Computed values

- InScN2 (Cm): PET-OMAD-S (machine-learned potential) enthalpy of formation -0.9 eV atom⁻¹
- RhPt3O8 (P2/m): MACE-MPA-0 (machine-learned potential) enthalpy of formation -0.7 eV atom⁻¹
- rock-salt NbC (Fm-3m): PET-OMAD-S (machine-learned potential) average volume per atom 11 Å³ per atom [experiment: volume 11.16 Å³/atom (diffraction)]
- SnSi3C4 (Amm2), +3% strain applied along the [001] axis: GFN1-xTB (tight binding) average volume per atom 12 Å³ per atom
- In2BN3 (P63mc): BLYP average volume per atom 14 Å³ per atom
- Y4Pd4AlBi (P4/m): AM05 density of states within about 0.2 eV of the Fermi energy 0.574 states/eV per atom
- CdCl2 (R-3m), +2% biaxial strain in the (0001) plane, other dimensions held: r²SCAN+D3(BJ) calculated min. direct gap 4.075 eV [experiment: unstrained CdCl2 (R-3m): band gap 6.4 eV (single crystal, near-normal-incidence reflectance)]
- GaC (P63/mmc): PBE (remark: doubtful) mean nearest-neighbor separation 2.000 Å, cell parameter a 3.464 Å, lattice parameter c 4.915 Å
- CsCu2Br3 (Cmcm): PBE+D3 direction-averaged hole mass mh (harmonic mean) 1.827 m₀
- Ge3Si3N8 (R3): PET-OMat-S (machine-learned potential) average volume per atom 11 Å³ per atom
- ScBi2FeO6 (C2/m), lattice fixed to that of RuBi2FeO6: vdW-DF-cx magnetic moment per atom 0.2 μB per atom
- ZrSiC2 (P63mc): r2SCAN (remark: without LO-TO splitting) top zone-centre optical mode 819 cm-1
- Na2Pt (P63/mmc), biaxially strained by +1.5% in the (10-10) plane, cell otherwise fixed: LDA (remark: without LO-TO splitting) top zone-centre optical mode 238 cm-1
- CdPbS2 (P3m1): PBEsol calculated min. direct gap 1.838 eV
- YScAlN3 (P3m1), (0001) biaxial strain, ε = +0.5%: MACE-MPA-0 (machine-learned potential) average volume per atom 12 Å³ per atom
- PtCuAl (Imm2): WC (remark: doubtful: it includes the strain energy of another functional's geometry) enthalpy of formation -0.6 eV atom⁻¹